Zr$_{2}$Pt$_{2}$Se$_{5}$Te$_{3}$ in #156, -2.4% equibiaxial strain in (0001); r2SCAN+D3(BJ); volume: 24 Å^3/atom
fct FePt; SCAN+rVV10; magnetic moment per atom: 1.7 μB per atom; vs observed: net moment 1.7 μB/atom
CaAuP in #119; PET-OMat-S (machine-learned potential); bulk modulus B: 67 GPa
SrRuO$_{3}$ in #11; PBEsol; hole effective mass m$_{h}$* harmonically averaged over directions: 1.491 mₑ; modulus of rigidity (Hill average): 71.63 GPa; E$_{VRH}$: 183.8 GPa; Hill-averaged Poisson ratio: 0.283; longitudinal wave velocity of the polycrystalline aggregate: 6.090 km/s; vs observed: SrRuO3 (Pnma): shear modulus 60.1 GPa (sound velocities), Young's modulus 161 GPa (sound velocities), Poisson's ratio 0.343 (polycrystal, 97% dense, ultrasonic pulse-echo), longitudinal speed of sound 6.312 km/s (polycrystal, 295 K, experimental column of Table IV)
C$_{10}$H$_{24}$Cu$_{2}$N$_{4}$O$_{8}$ in #2, under an applied pressure of 4 GPa; r2SCAN+D3(BJ)+SOC (remark: not the ground state); magnetic moment per atom: 0.0 μB per atom
Ba$_{2}$CoPO$_{6}$ in #225, non-spin-polarized; r²SCAN; volume: 11 Å^3/atom
TaZnAl$_{2}$ in #123; vdW-DF3-opt2; bulk modulus B: 133 GPa
SrCaLu$_{4}$O$_{8}$ in #38; PBEsol; formation energy: -3.4 eV per atom
CsKCu$_{2}$C$_{4}$ in #123, +0.5% equibiaxial strain in (001); HSE06; lattice parameter a: 4.661 angstrom; lattice parameter c: 19.82 angstrom; theoretical density: 2.677 g cm⁻³; average distance from each atom to its closest neighbor: 1.923 angstrom; shortest bond length from Cs to its first coordination sphere: 3.353 angstrom; longest Cs bond length in the first coordination shell: 3.355 angstrom
Ta$_{2}$Au$_{2}$C in #166; vdW-DF3-opt2; formation energy: -0.4 eV per atom
LiCd2AlSe4 in I-4; sX-LDA; calculated smallest valence-to-conduction band gap at the same k-point: 2.471 eV; hole effective mass m$_{h}$* harmonically averaged over directions: 0.462 mₑ
MgAl2SnO6 in R3; rigid-ion Morse (force field); c$_{44}$: 79.56 GPa; Hill-averaged Poisson ratio: 0.293; longitudinal wave velocity of the polycrystalline aggregate: 8.069 km/s; polycrystalline shear wave velocity: 4.367 km/s; θ$_{D}$ from the mean sound velocity: 678.9 K